Calculated properties

Within PBE+U, PbSnO3 (Pm-3m) (on the lattice of PbTiO3) is found to have a calculated band gap of 2.52 eV. Experiment gives unstrained PbSnO3 (Fd-3m) a band gap of 2.8 eV (powder, UV-vis diffuse reflectance).

Within mBJ, ordered Ta<sub>0.5</sub>Nb<sub>0.5</sub>N (Imm2) is found to have a mean electron effective mass of 0.54 electron masses.

Within GFN1-xTB (tight binding), nickel disilicide (NiSi<sub>2</sub>) (Fm-3m) is found to have an elastic constant C11 of 96.72 GPa, an elastic constant C12 of 97.43 GPa and an elastic constant C44 of 18.15 GPa.

WCrSi<sub>4</sub> (Cmmm) was studied in WC, where its density of states within about 0.2 eV of the Fermi level equals 0.108 states/eV per atom.

Fe<sub>3</sub>Ni<sub>3</sub>O<sub>8</sub> (Imm2) was studied in LDA (remark: doubtful), where its density of states within about 0.4 eV of the Fermi level equals 0.677 states/eV per atom, its spin polarisation near the Fermi level equals -67.68 % and its largest spin moment on one atom equals 3.261 μB.

lithium formate monohydrate (LiCH<sub>3</sub>O<sub>3</sub>) (-1.5% (001) biaxial strain) was studied in PBE+D3(BJ), where its volume equals 9.4 Å³ per atom.

Within revTPSS, TaZrC (P3m1) is found to have a volume of 15.1 Å³ per atom.

TaMoSTe<sub>3</sub> (P3m1) (uniaxial strain ε = -3.6% along [1-100]) was studied in optB88-vdW, where its volume equals 25.1 Å³ per atom.

ScGaN2 (P3m1) (on the lattice of InGaN2) was studied in GGA-PBEsol, where its lowest optical phonon at the zone centre (negative if imaginary) equals 137.2 cm⁻¹.

Within rSCAN, a sheet of SnPtS<sub>4</sub> is found to have an ionization potential of 6.43 eV.

Within RPBE, rock-salt scandium antimonide (Fm-3m) is found to have a bulk modulus of 61 GPa. In the lab, it shows a bulk modulus of 58 GPa (powder, synchrotron X-ray diffraction under pressure).

A sheet of BiSbTe3 was studied in GGA-PBEsol, where its lattice constant a equals 4.290 Å, its lattice constant b equals 23.80 Å, its mean distance to the nearest neighbour equals 2.866 Å and its height between the outermost atoms equals 3.871 Å.

HgGeMgO<sub>3</sub> (Pmm2) (P = 12 GPa) was studied in r²SCAN, where its lattice constant a equals 3.096 Å, its lattice constant b equals 13.64 Å, its lattice constant c equals 3.323 Å, its density equals 8.177 g/cm³, its mean distance to the nearest neighbour equals 2.053 Å and its mean distance from the Ge site to its 5 nearest neighbours equals 2.294 Å.

ordered NiGe<sub>0.25</sub>Si<sub>0.75</sub> (R3) was studied in PET-OMat-S (machine-learned potential), where its formation energy equals -0.32 eV per atom.

Within LDA, murashkoite (iron monophosphide) is found to have a largest spin moment on one atom of 0.628 μB. In the lab, it shows an ordered moment of 0.46 μB (for Fe, 4.2 K, Fe I site).

Within GGA-PBE, double perovskite MgLa<sub>2</sub>TiO<sub>6</sub> is found to have a volume of 12.5 Å³ per atom. Experimentally, MgLa2TiO6 (P21/c) has a volume of 12.10 Å³/atom (diffraction).

Within HSE06@PBE, a sheet of W2MoS5Se (remark: doubtful) is found to have an ionization potential of 5.68 eV.

TiYTa<sub>2</sub>O<sub>8</sub> (C2) was studied in MACE-MPA-0 (machine-learned potential) (remark: without LO-TO splitting), where its highest zone-center phonon frequency equals 726 cm⁻¹.

Within vdW-DF2, AgH<sub>4</sub>AsO<sub>4</sub> (P2/m) is found to have a mean electron effective mass of 0.69 electron masses.

Within r²SCAN, a sheet of WSeTe (uniaxial strain of -0.5% parallel to the shortest primitive vector) is found to have an electron affinity of 3.58 eV.

ZrNbN<sub>2</sub> (P3m1) was studied in GGA-PBE, where its volume equals 11.4 Å³ per atom.

Within LDA (VWN), TaRuRhCo (Pmmm) is found to have a density of states within about 0.2 eV of the Fermi level of 0.920 states/eV per atom and a mean Fermi velocity of 3.854 10⁵ m/s.

Within PET-OMat-S (machine-learned potential), LuTbTe2 (R-3m) is found to have a volume of 28.5 Å³ per atom.

Within GGA-PBE, Fe<sub>2</sub>Co<sub>3</sub>Ni<sub>3</sub> (Pmmm) (+1.5% (001) biaxial strain) is found to have a volume of 11.2 Å³ per atom.

aluminum antimonide (AlSb) was studied in mBJ (remark: doubtful), where its mean electron effective mass equals 0.20 electron masses. When it is measured, the electron mass is 0.3 m_e (mean value).

Within PET-MAD-S 1.6 (machine-learned potential), LaSnPb<sub>2</sub> (P4/mmm) is found to have a volume of 29.2 Å³ per atom.

Within GGA-PBE, wurtzite aluminum phosphide (P6<sub>3</sub>mc) is found to have a static dielectric constant of 10.4. Experiment gives AlP (zincblende, F-43m) a static permittivity of 9.8 (298 K).

Within GGA-PBE, ordered In<sub>0.5</sub>Ga<sub>0.5</sub>As (Cm) (uniaxial strain ε = +1.6% along [010]) is found to have an energy relative to the unstrained cell of 1.558 meV/atom and a uniaxial stress, positive in tension of 1.204 GPa.

HfMoO<sub>5</sub> (I4mm) was studied in revPBE, where its volume equals 19.8 Å³ per atom.

Ru5Cu2Al3 (P2/m) (at 20 GPa) was studied in PET-OMat-S (machine-learned potential), where its volume equals 12.2 Å³ per atom.

cubic perovskite sodium tantalate was studied in GW (G₀W₀@LDA), where its calculated band gap equals 3.92 eV. As measured, NaTaO3 (perovskite, Pnma) has a band gap of 4.0 eV (powder, diffuse reflectance).

MnCoSn<sub>2</sub>O<sub>6</sub> (R3) (+3% (0001) biaxial strain) was studied in GGA-PBE (remark: not the ground state; doubtful), where its density of states within about 0.2 eV of the Fermi level equals 0.098 states/eV per atom and its spin polarisation near the Fermi level equals 42.79 %.